Computed values

Within vdW-DF3-opt2, Ca2AuO2Br (space group R-3m) (-4.5% biaxial strain in the (0001) plane) is found to have a mean atomic volume of 18 A^3/atom.

Measurements on unstrained Tl2MoNaF6 (Fm-3m) find a = 8.649 Å (diffraction). Measurements on unstrained Tl2MoNaF6 (elpasolite, Fm-3m) find a density of 6.45 g/cm³ (powder). Within HSE06, Tl2MoNaF6 (space group Fm-3m) (+2% biaxial strain in the (111) plane) is found to have a length of lattice vector a of 8.776 angstrom, a mass density of 6.313 g cm⁻³, an average nearest-neighbor distance of 2.280 angstrom, a smallest first-neighbour distance of sodium of 2.331 angstrom, a longest Na–neighbour distance in the first coordination sphere of 2.331 angstrom and a strain perpendicular to the (111) plane of -1.873 %.

Within r²SCAN+D3(BJ), Pt3HfS8 (space group P-3m1) is found to have a mass density of 7.246 g cm⁻³, an average nearest-neighbor distance of 2.424 angstrom, a length of lattice vector a of 3.566 angstrom and an average Hf-site bond length (6 nearest neighbors) of 2.527 angstrom.

Within MACE-MPA-0 (machine-learned potential), W5TiSi4 (space group P4/mmm) is found to have an isotropic shear modulus μ (Hill approximation) of 81.13 GPa, a Hill-averaged Young's modulus of 220.6 GPa, an elastic stiffness constant C11 of 388.0 GPa, an elastic stiffness constant C12 of 176.1 GPa, an elastic stiffness constant C13 of 199.4 GPa and an elastic stiffness constant C33 of 442.5 GPa.

W3Ta2Zr (space group P4/mmm) was studied in revTPSS, where its electronic density of states near the Fermi level (within about 0.2 eV) equals 0.975 states/eV per atom.

Within HSE06, NaYSe2 (space group P-3m1) is found to have a theoretical bandgap of 2.7 eV.

A15 Nb3Te was studied in r²SCAN+SOC, where its electronic density of states near the Fermi level (within about 0.2 eV) equals 0.524 states/eV per atom.

cubic Laves phase Cr2Ti (+1% uniaxial strain along [111], other dimensions held) was studied in PET-OMat-S (machine-learned potential), where its lowest zone-center optical phonon frequency (negative if imaginary) equals 226.9 1/cm.

Measurements on unstrained CdSe (zincblende, F-43m) find a density of 5.67 g/cm³. zinc blende CdSe (-3% biaxial strain in the (110) plane) was studied in HSE06, where its mass density equals 5.654 g cm⁻³, its average nearest-neighbor distance equals 2.628 angstrom, its smallest first-neighbour distance of cadmium equals 2.628 angstrom, its longest Cd–neighbour distance in the first coordination sphere equals 2.645 angstrom and its strain perpendicular to the (110) plane equals 3.038 %.

ordered In0.25Al0.75Sb (space group I-42m) was studied in HSE06, where its theoretical bandgap equals 1.6 eV.

Within HISS, In2Pd3Ni (space group P-3m1) is found to have a theoretical bandgap of 0.0 eV.

V3Ti (space group P4/mmm) was studied in PBEsol, where its electronic density of states near the Fermi level (within about 0.2 eV) equals 1.953 states/eV per atom and its average vF equals 3.110 10⁵ m/s.

antiperovskite InCo3N was studied in r²SCAN, where its lowest zone-center optical phonon frequency (negative if imaginary) equals 165.2 1/cm.

ScAl2GaN4 (space group Pmm2) was studied in PBEsol (remark: doubtful), where its directionally averaged hole effective mass (harmonic mean) equals 0.904 m₀.

Within PET-OMAD-S (machine-learned potential), InAl2GaP2Sb2 (space group Pm) (on the lattice of InAl2GaAs2Sb2) (remark: without LO-TO splitting) is found to have an ω_max(Γ) of 390 1/cm.

Within HSE06, NbSc4Te4 (space group C2/m) is found to have an enthalpy of formation of -1.0 eV per atom.

Within r²SCAN, SnMg2S3O (space group Cm) (+5.4% shear strain between [001] and [010]) (remark: without LO-TO splitting) is found to have an ω_max(Γ) of 570 1/cm.

Within optPBE-vdW, ordered Sr0.5Ca0.5Ag (space group Fm-3m) is found to have a lowest zone-center optical phonon frequency (negative if imaginary) of 58.74 1/cm.

In5AlN6 (space group P3m1) was studied in r²SCAN+SOC, where its enthalpy of formation equals -0.3 eV per atom.

Within PBEsol, HfBaF6 (space group R-3m) (remark: without LO-TO splitting) is found to have an ω_max(Γ) of 599 1/cm.

PtLaP (space group I41md) was studied in r²SCAN+SOC, where its mean atomic volume equals 21 A^3/atom.

InAg (space group C2/m) was studied in PBEsol, where its mean atomic volume equals 20 A^3/atom.

Within HSE06, ScInB2As4 (space group I-42m) (remark: doubtful) is found to have a directionally averaged hole effective mass (harmonic mean) of 0.617 m₀.

Within HLE16, ordered Mg2Sn0.5Ge0.5O4 (space group F-43m) is found to have a mean electronic dielectric constant ε∞ of 3.029, a mean long-wavelength refractive index of 1.740 and a refractive index difference ne − no of 0.000.